Computed values

Formula, Space group, Case, Functional, Calculated band gap [eV], lab value
Sn3TaS5Se3, Pm, on the lattice of VSn3S5Se3, HSE06, 0.00, -
Ni2PtSi, I4/mcm, -, r2SCAN, 0.00, -
Ga5PAsSb3, R3m, "+1.6% biaxial strain in the (10-10) plane, other dimensions held", optB86b-vdW, 0.00, -
Ta2O5, C2/m, -, mTASK, 4.44, Ta2O5 (phase not stated): band gap 4.0 eV
AlGaN2, Cm, +1.5% uniaxial strain along [100], DD-r2SCANH, 4.93, -
ZnO, I4cm, -, GLLB-SC, 2.67, ZnO (P63mc): band gap 3.2 eV (300 K)
delafossite CuAlO2, R-3m, "-3% biaxial strain in the (11-20) plane, other dimensions held", mBJ, 2.51, -
CuSrSi, P-6m2, on the lattice of SrGaSi, HISS+SOC, 0.00, -
Zr2SnS2Se4, P3m1, +1.2% uniaxial strain along [11-20], HISS, 1.22, -
TeO3, R-3c, +0.8% uniaxial strain along [0001], GW (G₀W₀@HSE06), 3.84, "unstrained TeO3 (VF3-type rhombohedral (phase I, beta-TeO3), R-3c): band gap 3.25 eV (powder)"
BeZnS2, P-4m2, "+3% uniaxial strain along [001], other dimensions held", HSE06, 4.09, -
YPO2S, P3m1, -, HSE06, 3.19, -
MgZnSeTe, R3m, -0.8% biaxial strain in the (0001) plane, DSH, 2.86, -
Y2Si, Cmcm, -, OFR2, 0.00, -
ZnSr2O3, Immm, -, r2SCAN, 2.86, -
ruthenium(IV) oxide (RuO2), Pnnm, on the lattice of RuN2, HSE06, 0.00, "unstrained RuO2 (rutile, P42/mnm): band gap 0 eV (metallic, no gap)"